First-principles data

Calculations on monoclinic ScSbS₃(001) (P2₁/m) with band alignment in G0W0 (on r²SCAN's bands) yield an ionization energy (G0W0) of 6.33 eV and an electron affinity χ of the lowest-energy surface from G_0W_0 of 4.63 eV.

Calculations on monoclinic Ti₂In₂O₇(110) (C2/m) with band alignment in G0W0 (on r²SCAN's bands) (remark: about 0.6 eV less on a face of like energy) yield an ionization energy (G0W0) of 8.84 eV, an electron affinity from one-shot GW of 3.56 eV and a G0W0 driving force for oxygen evolution at pH 7 of 3.59 eV.

With band alignment in G0W0 (on r²SCAN's bands), we obtain for orthorhombic perovskite TiBaO₃(010) an ionization energy (G0W0) of 7.06 eV and an electron affinity from one-shot GW of 3.17 eV. As measured, TiBaO3 (phase not stated) has an electron affinity of 3.82 eV (conduction band minimum relative to vacuum).

Calculations on cubic GaSc₃O₆(111) (Ia3̄) with band alignment in G0W0 (on r²SCAN's bands) yield an ionization energy (G0W0) of 8.00 eV and an electron affinity χ of the lowest-energy surface from G_0W_0 of 3.00 eV.

Calculations on orthorhombic WKSbO₆(100) (Ima2) with band alignment in G0W0 (on r²SCAN's bands) (remark: a learned potential puts a cut that couldn't be used 0.13 J/m² lower) yield an ionization energy (G0W0) of 8.41 eV, an electron affinity from one-shot GW of 3.36 eV, a G₀W₀ band-edge margin for HER at pH 7 of 0.66 eV, a G0W0 driving force for oxygen evolution at pH 7 of 3.16 eV and a lesser of the water reduction and oxidation margins at pH 7 from G_0W_0 band edges of the most stable face of 0.66 eV.

Calculations on orthorhombic Ca₂GeO₄(111) (Pbam) with band alignment in G0W0 (on r²SCAN's bands) (remark: about 1.6 eV more on a face of like energy) yield an ionization energy (G0W0) of 6.96 eV and an electron affinity χ of the lowest-energy surface from G_0W_0 of 1.61 eV.

With band alignment in G0W0 (on r²SCAN's bands), we obtain for orthorhombic ZnMg₂O₃(130) (Immm) an ionization energy (G0W0) of 6.64 eV and an electron affinity χ of the lowest-energy surface from G_0W_0 of 0.92 eV.

With band alignment in G0W0 (on r²SCAN's bands), we obtain for tetragonal In₂Ba₃O₅Cl₂(001) (I4/mmm) an ionization energy (G0W0) of 6.71 eV, an electron affinity from one-shot GW of 3.20 eV, a G0W0 hole injection barrier from CdTe at the lowest-energy surface of 0.42 eV, a limiting energy barrier from CdTe calculated with one-shot GW of 0.42 eV and a G₀W₀ CBO vs. CdTe at the lowest-energy facet of 1.29 eV.

With band alignment in G0W0 (on r²SCAN's bands), we obtain for chalcopyrite AlAgSe₂(101) an ionization energy (G0W0) of 6.86 eV and an electron affinity from one-shot GW of 4.24 eV.

With band alignment in G0W0 (on r²SCAN's bands), we obtain for half-Heusler SnPdZr(111) (remark: edges about 0.4 eV deeper on a face of like energy) an ionization energy (G0W0) of 4.45 eV and an electron affinity χ of the lowest-energy surface from G_0W_0 of 3.77 eV.

Calculations on the (11-4) surface of CdAl4As4S (Cm) with band alignment in G0W0 (on r²SCAN's bands) yield an ionization energy (G0W0) of 6.46 eV and an electron affinity χ of the lowest-energy surface from G_0W_0 of 3.69 eV.

Calculations on orthorhombic SnLi₂TeO₆(010) (Pnn2) with G₀W₀@r²SCAN, with the vacuum from r²SCAN yield an ionization energy (G0W0) of 9.60 eV and an electron affinity from one-shot GW of 4.55 eV.

With band alignment in G0W0 (on r²SCAN's bands), we obtain for β-Ga₂O₃(100) an ionization energy (G0W0) of 8.75 eV and an electron affinity χ of the lowest-energy surface from G_0W_0 of 3.82 eV. In experiments on it, the electron affinity is 4 eV (single crystal, (100) face, photoemission spectroscopy).

Calculations on tetragonal Sn₄PbTe₅(110) (I4/mmm) with band alignment in G0W0 (on r²SCAN's bands) yield an ionization energy (G0W0) of 4.44 eV and an electron affinity χ of the lowest-energy surface from G_0W_0 of 4.01 eV.

Calculations on tetragonal BaTe₃(100) (P4̄2₁m) with band alignment in G0W0 (on r²SCAN's bands) yield an ionization energy (G0W0) of 6.11 eV and an electron affinity χ of the lowest-energy surface from G_0W_0 of 4.46 eV.

Calculations on the (100) surface of zircon-type LuVO4 (I41/amd) with band alignment in G0W0 (on r²SCAN's bands) yield an ionization energy (G0W0) of 9.13 eV and an electron affinity χ of the lowest-energy surface from G_0W_0 of 4.02 eV.

Calculations on calcite-type AlBO₃(101̄4) with band alignment in G0W0 (on r²SCAN's bands) yield an ionization energy (G0W0) of 10.26 eV and an electron affinity χ of the lowest-energy surface from G_0W_0 of 0.81 eV.

Calculations on the (111) surface of AcH3 (Fm-3m) with band alignment in G0W0 (on r²SCAN's bands) yield an ionization energy (G0W0) of 3.98 eV, an electron affinity from one-shot GW of 2.16 eV, a G0W0 hole injection barrier from InP at the lowest-energy surface of -2.00 eV, a limiting energy barrier from InP calculated with one-shot GW of -2.00 eV and a G₀W₀ CBO vs. InP at the lowest-energy facet of 2.38 eV.

Calculations on monoclinic ZnC₄N₂H₁₄Cl₄(010) (P2₁/c) with band alignment in G0W0 (on r²SCAN's bands) (remark: the crystal distorts in a learned potential) yield an ionization energy (G0W0) of 8.81 eV and an electron affinity χ of the lowest-energy surface from G_0W_0 of 2.02 eV.

With band alignment in G0W0 (on r²SCAN's bands), we obtain for rhombohedral Sb₃AsTe₆(0001) (R3m) an ionization energy (G0W0) of 5.15 eV and an electron affinity χ of the lowest-energy surface from G_0W_0 of 4.74 eV.

Calculations on tetragonal TaTiGaO₆(110) (P4₂nm) with band alignment in G0W0 (on r²SCAN's bands) yield an ionization energy (G0W0) of 8.64 eV and an electron affinity χ of the lowest-energy surface from G_0W_0 of 4.89 eV.

Calculations on the (111) surface of BaSrMgTeO6 (F-43m) with G₀W₀@r²SCAN, with the vacuum from r²SCAN (remark: from the mean of two faces 0.5 eV apart) yield an ionization energy (G0W0) of 5.78 eV and an electron affinity from one-shot GW of 0.70 eV.

With band alignment in G0W0 (on r²SCAN's bands), we obtain for monoclinic Cd₃Te₂Se(010) (Cc) an ionization energy (G0W0) of 6.42 eV and an electron affinity χ of the lowest-energy surface from G_0W_0 of 4.76 eV.

With G₀W₀@r²SCAN, with the vacuum from r²SCAN, we obtain for the (001) surface of Ca3VN3 (Cmcm) (atoms: as cut) an ionization energy (G0W0) of 3.73 eV and an electron affinity from one-shot GW of 2.06 eV.

With band alignment in G0W0 (on r²SCAN's bands), we obtain for orthorhombic Bi₂PdCs₂(010) (Cmcm) (remark: about 0.3 eV more on a face of like energy) an ionization energy (G0W0) of 3.09 eV, an electron affinity from one-shot GW of 1.85 eV, a G0W0 driving force for oxygen evolution at pH 7 of -2.16 eV and a lesser of the water reduction and oxidation margins at pH 7 from G_0W_0 band edges of the most stable face of -2.16 eV.

Calculations on monoclinic SnCdK₂O₄(101̄) (P2/c) with band alignment in G0W0 (on r²SCAN's bands) yield an ionization energy (G0W0) of 5.52 eV and an electron affinity χ of the lowest-energy surface from G_0W_0 of 1.66 eV.

Calculations on orthorhombic GaSrAsO(100) (Cmcm) with band alignment in G0W0 (on r²SCAN's bands) (remark: the crystal distorts in a learned potential) yield an ionization energy (G0W0) of 4.36 eV and an electron affinity from one-shot GW of 2.84 eV.

Calculations on monoclinic WBiSbO₆(001) (C2) (against: GaAs) with band alignment in G0W0 (on r²SCAN's bands) yield an ionization energy (G0W0) of 7.71 eV, an electron affinity from one-shot GW of 4.82 eV, a G0W0 conduction band offset relative to GaAs of -0.65 eV, a hole barrier height Φh from GaAs (G0W0) of 1.97 eV and a limiting energy barrier from GaAs calculated with one-shot GW of -0.65 eV.

With band alignment in G0W0 (on r²SCAN's bands), we obtain for monoclinic Ca₂O₂F₂(001) (C2/m) an ionization energy (G0W0) of 7.58 eV and an electron affinity χ of the lowest-energy surface from G_0W_0 of 0.04 eV.

With band alignment in G0W0 (on r²SCAN's bands), we obtain for monoclinic NH₄BAsO₄F(010) (Cc) (remark: a learned potential puts a cut that couldn't be used 0.08 J/m² lower) an ionization energy (G0W0) of 9.95 eV and an electron affinity χ of the lowest-energy surface from G_0W_0 of 1.43 eV.

Calculations on β-Sr₂SiO₄(001) (P2₁/c) with band alignment in G0W0 (on r²SCAN's bands) (remark: about 1.3 eV more on a face of like energy) yield an ionization energy (G0W0) of 6.19 eV and an electron affinity χ of the lowest-energy surface from G_0W_0 of -1.40 eV.

Calculations on tetragonal SnZn₂S₄(101) (I4̄2m) with band alignment in G0W0 (on r²SCAN's bands) yield an ionization energy (G0W0) of 7.60 eV and an electron affinity from one-shot GW of 4.42 eV.